Ag2Cu2Al (Immm, no. 71) by DFT (PBEsol) (remark: doubtful: it includes the strain energy of another functional's geometry) → formation energy per atom -0.01 eV per atom
ordered InSe0.75S0.25 (P3m1, no. 156) by PBE+D3(BJ) → formation energy per atom -0.51 eV per atom
B8N7As (Fmm2, no. 42) by vdW-DF-cx (remark: doubtful: it includes the strain energy of another functional's geometry) → formation energy per atom -0.93 eV per atom
BiGe2SbTe5 (P3m1) by DFT-LDA (remark: doubtful: it includes the strain energy of another functional's geometry) → formation energy per atom -0.11 eV per atom
TiN (I4/mmm) by SevenNet-l3i5 (machine-learned potential) (remark: doubtful: it includes the strain energy of another functional's geometry) → formation energy per atom -1.42 eV per atom; vs observed: TiN (Fm-3m): formation enthalpy -337.86 kJ/mol, or -1.7508 eV/atom (298 K)
Ir2Ni2GeSi (P3m1) by DFT (PBE) → formation energy per atom -0.30 eV per atom
ordered W0.5Mo0.5O3 (P4mm, no. 99) by WC → formation energy per atom -2.12 eV per atom
TiCu (P-6m2, no. 187) by DFT (PBE) → formation energy per atom 0.10 eV per atom; vs observed: TiCu (P4/nmm): formation enthalpy -19.2 kJ/mol, or -0.0995 eV/atom (powder, high-temperature calorimetry)
ordered W0.75Mo0.25Ge0.25Si1.75 (Cm, no. 8) by DFT (PBEsol) → formation energy per atom -0.43 eV per atom
LiVSiO4 (Cmcm, no. 63) by PBE+U → formation energy per atom -2.85 eV per atom
Sr2SnTiO6 (I4/m, no. 87) by DFT (PBE) → formation energy per atom -2.75 eV per atom
15R-ZnS (R3m, no. 160) by DFT (r2SCAN) (remark: doubtful: it includes the strain energy of another functional's geometry) → formation energy per atom -0.98 eV per atom; vs observed: ZnS (phase not stated): formation enthalpy -48.5 kcal/mol (298 K)